First-principles data

r2SCANh predicts that scotlandite (lead(II) sulfite) has a heat of formation of -1.39 eV per atom. Measurements on PbSO3 (phase not stated) find a formation enthalpy of -669.9 kJ/mol, or -1.389 eV/atom (298 K).
r²SCAN gives Al8SmSr (C2/m, monoclinic) a mass per unit volume of 3.57 g/cc and a density of states at the Fermi level of 0.465 per eV per atom.
r2SCAN+rVV10 gives BeNi2Mn2 (P4/mmm, tetragonal) a magnetic moment of 0.00 μB/atom.
r²SCAN gives iron monoaluminide (P6/mmm, hexagonal) a maximum local magnetic moment of 2.25 μB, a spontaneous magnetization of 0.00 T, a modulus of the electron spin polarization P(EF) of 0.0 % and a FM stabilisation energy against the most favourable competing order of -43 meV per magnetic atom. In the lab, FeAl (Pm-3m) shows an ordered moment of 0 μB (for Fe).
a learned potential (on structures that it relaxed and DFT didn't) predicts that CdNa2S2 (Pbcn, orthorhombic) (ion: Na, by: vacancy, directions: 1) has an activation energy for Na vacancy hopping (machine-learned force field) of 0.03 eV.
r2SCAN+rVV10 predicts that TcReTe4 (P-1, triclinic) has a heat of formation of -0.21 eV per atom.
DD-r2SCANH with spin-orbit coupling gives AuLiNa2S2 (Ibam, orthorhombic) a bandgap difference (lowest direct − fundamental, DD-r2SCANH) of 0.22 eV.
r²SCAN gives RbP3O8 (P1, triclinic) a cell volume per atom of 18.5 A^3/atom.
r²SCAN predicts that Co6YLu2 (R-3m, rhombohedral) (spin-restricted) has a mass per unit volume of 10.32 g/cc, a crystal binding energy relative to isolated atoms of 4.56 eV per atom and a density of states at the Fermi level of 1.075 per eV per atom.
PBE predicts that InMn3C (R-3m, rhombohedral) has a cell volume per atom of 12.2 A^3/atom.
r2SCAN+rVV10 gives rubidium hexafluoroplumbate (Fm-3m, cubic) a mass per unit volume of 5.00 g/cc.
r2SCAN+U+rVV10 gives RbNaMn2O4 (P21) a calculated band gap Eg of 1.71 eV.
r²SCAN gives PbSnS3 (Pnma) a cell volume per atom of 24.4 A^3/atom.
HSE06 predicts that lead difluoride (P31m, trigonal) has a calculated lowest direct bandgap of 4.60 eV, a mass per unit volume of 8.42 g/cc and a decomposition energy (negative if stable) of 42 meV/atom. Measurements on PbF2 (Fm-3m) find a band gap of 5.84 eV (298 K, reflectance). Measurements on PbF2 (phase not stated) find a density of 8.24 g/cm³ (293 K, one of two values).
r2SCAN+U gives V3Rb2Cs2F10 (I4/mmm, tetragonal) a maximum local magnetic moment of 2.31 μB, a spontaneous magnetization of 0.00 T and a FM stabilisation energy against the most favourable competing order of -24 meV per magnetic atom.
r²SCAN predicts that Pt3PdGd (C2, monoclinic) has a cell volume per atom of 18.0 A^3/atom.
G0W0@HSE06 predicts that Rb2PbTe2O6 (R-3m, rhombohedral) has a lowest direct QP gap from one-shot GW starting from HSE06 of 5.24 eV and an Eg^dir − Eg (HSE06+G0W0) of 0.46 eV.
r²SCAN predicts that trisodium vanadate (P21/m, monoclinic) has a heat of formation of -2.31 eV per atom. In experiments on Na3VO4 (phase not stated), the formation enthalpy is -1763.5 kJ/mol (298 K).
HSE06 predicts that BaHgO2 (P63/mmc) has a magnetic moment of 0.00 μB/atom.
r2SCAN+rVV10 gives Fe2BrF5 (P4/nbm, tetragonal) a decomposition energy (negative if stable) of 46 meV/atom.
r2SCAN+D4 gives tellurium dioxide (P212121, orthorhombic) a cell volume per atom of 15.4 A^3/atom. Experimentally, TeO2 (P212121) has a volume of 15.23 Å³/atom (diffraction).
r2SCAN+U predicts that Ba4Mn2Nb2O11 (I4/mmm) has a heat of formation of -3.01 eV per atom.
r²SCAN predicts that RhBiTe (P213, cubic) has a high-frequency dielectric constant ε∞ (r2SCAN) of 32.11.
HSE06 predicts that quartz-type boron phosphate (P3121, trigonal) has a calculated band gap Eg of 9.31 eV.
r²SCAN gives AlZn6Cd (P-6m2, hexagonal) a G of 24 GPa and a Young's modulus (Y) of 66 GPa.
PBE predicts that NdLiCs2F6 (Fm-3m, cubic) (remark: 4f levels left out) has a calculated lowest direct bandgap of 7.05 eV.
PBE gives InLi3Rb2Te4 (C222, orthorhombic) a heat of formation of -0.95 eV per atom.
HSE06 predicts that calciborite (calcium metaborate) (Pccn, orthorhombic) has a calculated band gap Eg of 7.87 eV.
r²SCAN gives V2ScB6 (P6/mmm, hexagonal) a magnetic moment of 0.00 μB/atom.
HSEsol predicts that Sn2Ba3O7 (I4/mmm, tetragonal) has a magnetic moment of 0.00 μB/atom.
r²SCAN gives CuY2LiGe2 (Pmmn, orthorhombic) a heat of formation of -0.77 eV per atom.
HSE06 predicts that WAlLuO6 (P312, trigonal) has a magnetic moment of 0.00 μB/atom.